Within DFT-r2SCAN, Ca$_2$MgReN$_4$ (Pmn2$_1$, No. 31) is found to have an E$_{hull}$ of 46 meV per atom, an E$_{coh}$ of 4.97 eV/atom, a mass per unit volume of 4.67 g/cc and a ΔH$_f$ (incl. SOC) of -0.887 eV/atom.
Within DFT-HSE06, Li$_2$V$_2$O$_3$(PO$_4$)$_2$ (P2$_1$2$_1$2, No. 18) is found to have a theoretical minimum direct band gap of 3.33 eV and a theoretical E$_{gap}$ with SO coupling of 3.32 eV.
Na$_3$AcPu$_2$S$_6$ (C2/m, No. 12) was studied in r2SCAN shifted to the HSE06 gap, where its direct absorption onset at α = 1 μm⁻¹ equals 2.81 eV, its theoretical E$_{onset}$ − E$_g$ equals 0.05 eV, its direct absorption onset at α = 10 μm⁻¹ equals 3.54 eV, its direct absorption coefficient at 589 nm equals 0.00 per μm and its photovoltaic efficiency limit of a 0.5 μm film from direct optical transitions equals 6.5 %.
Ti$_3$VS$_8$ (R$\bar{3}$m, No. 166) was studied in r2SCAN+rVV10, where its cell volume per atom equals 19.4 Å³ per atom.
AgHf(BO$_3$)$_2$ (C2/c, No. 15) was studied in DFT-r2SCAN, where its m* of holes at 3° from the c-axis equals 2.1 m_0, its hole effective mass at 3° from the a* axis equals 6.0 m_0 and its b-axis hole mass m$_h$,b equals 38 m_0.
K4ReO5 (I4) was studied in DFT-HSE06, where its size of the largest magnetic moment inside any rhenium atomic sphere equals 0.37 Bohr magnetons.
Within DFT-r2SCAN, LiIrGe (P4/nmm, No. 129) is found to have an Ir 5d orbital occupancy per atom of 8.2, a normalized first moment of the occupied Ir 5d projected density of states about E$_F$ of -2.75 eV, a Ge 4s orbital occupancy per atom of 1.5, a normalized first moment of the occupied Ge 4s projected density of states about E$_F$ of -8.50 eV, a Ge 4p orbital occupancy per atom of 2.9 and a normalized first moment of the occupied Ge 4p projected density of states about E$_F$ of -3.17 eV.
Within DFT-r2SCAN, LaPd$_4$Ga$_2$ (P4$_2$/mnm, No. 136) is found to have an interband ε$_2$ at 0.5 eV of 67, an interband ε$_2$ at 0.75 eV of 49, an interband ε$_2$ at 1 eV of 32, an interband ε$_2$ at 1.25 eV of 32, an interband ε$_2$ at 1.5 eV of 24 and an interband ε$_2$ at 2 eV of 21.
Within DFT-r2SCAN, SrPt$_2$Sn$_2$ (C2/m, No. 12) is found to have a 450 nm reflectance of 37 %, a 550 nm reflectance of 56 %, a 633 nm reflectance of 58 % and a 650 nm reflectance of 58 %.
In experiments on C44H26 (P-1), the volume is 9.60 Å³/atom (296 K, diffraction). Within r2SCAN+rVV10, C44H26 (P-1) is found to have a cell volume per atom of 9.2 Å³ per atom.
Within DFT-HSE06, C2H2BNF4 (P21) is found to have a theoretical band-gap energy of 7.92 eV.
Mn$_2$Te$_3$ (P6$_3$/mcm, No. 193) was studied in DFT-r2SCAN, where its cell volume per atom equals 26.0 Å³ per atom.
Within DFT-r2SCAN, Zr$_2$FeRh (P4/mmm, No. 123) is found to have a principal EFG component V$_{zz}$ at the Zr site of 0.80 ×10²¹ V/m², an asymmetry parameter of the electric field gradient at Zr of 0.14, a modulus of the zirconium nuclear quadrupole coupling e²Qq/h of 3.39 MHz, a frequency of the uppermost Zr NQR line of 1.01 MHz, a principal EFG component V$_{zz}$ at the Fe site of -0.70 ×10²¹ V/m² and an asymmetry parameter of the electric field gradient at Fe of 0.00.
La$_2$NiPd$_3$Sn$_4$ (P$\bar{4}$m2, No. 115) was studied in DFT-r2SCAN, where its Pd 4d orbital occupancy per atom equals 9.3, its normalized first moment of the occupied Pd 4d projected density of states about E$_F$ equals -3.48 eV, its Sn 5s orbital occupancy per atom equals 1.4, its normalized first moment of the occupied Sn 5s projected density of states about E$_F$ equals -7.69 eV, its Sn 5p orbital occupancy per atom equals 2.8 and its normalized first moment of the occupied Sn 5p projected density of states about E$_F$ equals -2.86 eV.
Within DFT-r2SCAN, FeNi$_6$As (P4/mmm, No. 123) is found to have a density of states at the Fermi level of 0.77 per eV per atom.
Within DFT-r2SCAN, Hf$_4$GaC$_2$ (Cmcm, No. 63) is found to have a ⟨q$_{Bader}$⟩(Hf) of 1.55 e, a ⟨q$_{Bader}$⟩(Ga) of -1.71 e and a ⟨q$_{Bader}$⟩(C) of -2.24 e.
Within DFT-r2SCAN, Y(OH)$_2$I (P2$_1$/m, No. 11) is found to have a r2SCAN-calculated gap in the absence of spin-orbit effects of 2.98 eV.
Zr$_2$NiGeSi (C2/m, No. 12) was studied in DFT-r2SCAN, where its real part of the dielectric function at 633 nm equals 3.9 and its dielectric loss factor ε″ at 633 nm wavelength equals 20.
Within DFT-r2SCAN, DyGa$_2$ (P6/mmm, No. 191) is found to have a real part of the dielectric function at 633 nm of 5.3 and a dielectric loss factor ε″ at 633 nm wavelength of 13.
Within DFT-r2SCAN, Au6SnBi (Pmm2) is found to have a Bi 6s orbital occupancy per atom of 2.0, a normalized first moment of the occupied Bi 6s projected density of states about E$_F$ of -11.12 eV, a Bi 6p orbital occupancy per atom of 3.2 and a normalized first moment of the occupied Bi 6p projected density of states about E$_F$ of -3.79 eV.
Ba$_3$Pd$_4$Sn$_2$ (C2/m, No. 12) was studied in DFT-r2SCAN, where its average interband dielectric loss factor ε″ over the 800–2500 nm band equals 24.
Within DFT-r2SCAN, Mg$_8$CuZn$_4$ (I4/m, No. 87) is found to have a hyperbolic bandwidth of 0.00 eV and an average interband dielectric loss factor ε″ over the 800–2500 nm band of 79.
MnGa2I8 (C2/m) was studied in DFT-HSE06, where its size of the largest magnetic moment inside any manganese atomic sphere equals 4.62 Bohr magnetons.
Within DFT-r2SCAN, ScMgB$_4$ (Immm, No. 71) is found to have a wavelength at the reflectance minimum of 540 nm and a dip reflectance of 40 %.
Within DFT-r2SCAN, Ca$_4$MgSi$_2$N$_6$ (Fddd, No. 70) is found to have a shear modulus of 54.5 GPa, an E of 140 GPa, a Poisson ratio of 0.28, a mass per unit volume of 3.08 g/cc, a bulk modulus (K) of 106 GPa and a universal anisotropy index A^U of 1.1.
Sr$_2$FeTiO$_6$ (Fm$\bar{3}$m, No. 225) was studied in r2SCAN+U, where its magnetization M equals 0.00 Bohr magnetons per atom.
MnWO3F2 (Cmcm) was studied in r2SCAN+U, where its cell volume per atom equals 13.3 Å³ per atom.
Within DFT-r2SCAN, Ti3NbMn8 (P3m1) is found to have a principal EFG component V$_{zz}$ at the Nb site of -2.73 ×10²¹ V/m², an asymmetry parameter of the electric field gradient at Nb of 0.01, a modulus of the niobium nuclear quadrupole coupling e²Qq/h of 21.1 MHz and a frequency of the uppermost Nb NQR line of 3.52 MHz.
C6H4BrHgNO2 (C2/c) was studied in r2SCAN+rVV10, where its C 2p orbital occupancy per atom equals 2.6, its mean energy of the filled carbon 2p states measured from the valence band edge equals -5.03 eV, its O 2p orbital occupancy per atom equals 4.7, its mean energy of the filled oxygen 2p states measured from the valence band edge equals -2.80 eV, its Br 4p orbital occupancy per atom equals 5.5 and its mean energy of the filled bromine 4p states measured from the valence band edge equals -1.48 eV.
PdAu$_4$Sn (C2/m, No. 12) was studied in DFT-r2SCAN, where its 450 nm reflectance equals 57 %, its 550 nm reflectance equals 59 %, its 633 nm reflectance equals 64 % and its 650 nm reflectance equals 65 %.
Within r2SCAN+rVV10, ZrS$_2$ (P6$_3$mc, No. 186) is found to have a nearest-neighbour bond length d(Zr–S) of 2.57 angstrom.
Mg$_8$PtAg$_2$ (C2/m, No. 12) was studied in DFT-r2SCAN, where its mean atoms-in-molecules (AIM) basin volume for Mg equals 7.8 Å^3, its mean atoms-in-molecules (AIM) basin volume for Pt equals 55.7 Å^3 and its mean atoms-in-molecules (AIM) basin volume for Ag equals 48.4 Å^3.